Computed values

[DFT-PBEsol] Ag2InSn, film with its surfaces parallel to the (010) planes, about 10 Å thick, orientation given in the ordered crystal's axes, with gold in place of the outermost indium: calculated electronic band gap = 0.00 eV
[DFT-r2SCAN] BaSrRuSnO6 in I-4: calculated electronic band gap = 0.21 eV
[HSE06@PBE] TeSeO6 in C2, freestanding sheet, 2L: calculated electronic band gap = 4.22 eV
[GLLB-SC] alpha-MoO3: calculated electronic band gap = 3.34 eV [experiment: band gap = 3.2 eV (orthorhombic alpha-MoO3)]
[HSE06@PBE] MgC2 in I4/mmm, (001) surface, 5.6 Å film: calculated electronic band gap = 4.56 eV
[DFT-PBEsol] LaYGeI2 in R3m, sheet, 2 layers: calculated electronic band gap = 0.00 eV
[HSE06@PBE] Cs3HBr2 in P-6m2, (11-20) surface, 7.3 Å film: calculated electronic band gap = 3.10 eV
[vdW-DF-C09] (10-10) Li6SbAs surface in R-3m, 6.5 Å thick film: calculated electronic band gap = 0.55 eV
[DFT-PBE] YAlSc4N6 in Cm: calculated electronic band gap = 0.22 eV
[HSE06@PBE] (110) LiNO2 surface in Imm2, 13.9 Å thick film: calculated electronic band gap = 4.02 eV
[HSE06@PBE] (11-20) MgCdSe2 surface in P3m1, 6.5 Å thick film: calculated electronic band gap = 2.98 eV
[DFT-PBE] (010) GaAl3N4 surface in Cm, 6.3 Å thick film: calculated electronic band gap = 2.46 eV [experiment: Al0.75Ga0.25N (alloy, wurtzite, P63mc): band gap = 5.25 eV (film, 300 K, deep-UV photoluminescence)]
[DFT-HSE06] (110) Pb4CdTe5 surface in I4/m, 7.1 Å thick film: calculated electronic band gap = 1.46 eV
[HSE06@PBE] zinc-blende CdSe in F-43m, (110) surface, 10.8 Å film: calculated electronic band gap = 2.01 eV [experiment: bulk CdSe (zincblende, F-43m): band gap = 1.7 eV (300 K)]
[PBE+D3] wurtzite CdS in P63mc, (11-20) surface, 8.3 Å film: calculated electronic band gap = 1.98 eV [experiment: bulk CdS (wurtzite, P63mc): band gap = 2.45 eV (direct)]
[DFT-HSE06] α-cristobalite GeO2 in P41212: calculated electronic band gap = 5.12 eV [experiment: GeO2 (rutile, P42/mnm): optical gap = 5.35 eV (direct-allowed transition)]